Simulation summary

Formula & Space group & Method & Cell volume per atom [A^3/atom] & measured \\
\hline
Heusler Pd$_2$TiSn & - & GGA-PBE & 16.9 & - \\
La$_4$Mg$_3$MnNi$_{16}$ & P-43m, #215 & r2SCAN meta-GGA & 14.7 & - \\
V$_2$Bi & I4/mmm, #139 & r2SCAN meta-GGA & 19.6 & - \\
RbLaBr$_4$ & R-3m, #166 & HSEsol & 35.9 & - \\
Mg$_3$OsH$_6$ & Cm, #8 & r2SCAN meta-GGA & 10.1 & - \\
Ba$_4$Ca$_2$Bi$_3$ & I4/mmm, #139 & r2SCAN meta-GGA & 41.3 & - \\
Y$_2$Ir$_5$B$_4$ & P4/mmm, #123 & r2SCAN meta-GGA & 13.9 & - \\
monoclinic SiAs & C2/m & r2SCAN meta-GGA & 24.1 & - \\
EuAu$_2$ & Imma, #74 & GGA-PBE & 24.1 & - \\
BaCd(SeO$_4$)$_2$ & P321, #150 & r2SCAN meta-GGA & 16.1 & - \\
double perovskite Ba$_2$YBiO$_6$ & Fm-3m, #225 & r2SCAN meta-GGA & 15.9 & volume 15.73 Å³/atom (diffraction) \\
LiZrPtIn & F-43m, #216 & optB86b-vdW & 17.2 & - \\
Li$_2$CrO$_3$ & C2/c, #15 & r2SCAN meta-GGA & 8.1 & - \\
HfPtAl & Pnma & r2SCAN meta-GGA & 17.4 & - \\
La2Rh17 & R-3m & r2SCAN meta-GGA & 16.0 & - \\
NaTlS$_2$ & I-42d, #122 & GGA-PBEsol & 27.6 & - \\
Na2LiSb & Cmcm & GGA-PBE & 27.2 & - \\
tetragonal BaMoO$_4$ & - & r2SCAN meta-GGA & 16.8 & volume 16.67 Å³/atom (298 K, diffraction) \\
half-Heusler MnNiAs & - & r2SCAN meta-GGA & 14.7 & - \\
UNi$_2$P$_2$ & I4/mmm, #139 & r2SCAN meta-GGA & 14.3 & - \\
BeNH & P4/nmm & HSE06 hybrid DFT & 7.8 & - \\
Tl2PtCl4 & P4/mmm & r2SCAN meta-GGA & 30.8 & - \\
Ca$_3$MgNi$_6$B$_2$ & R-3m, #166 & r2SCAN meta-GGA & 14.2 & - \\
Co$_4$SiP$_3$ & Pm, #6 & r2SCAN meta-GGA & 11.3 & - \\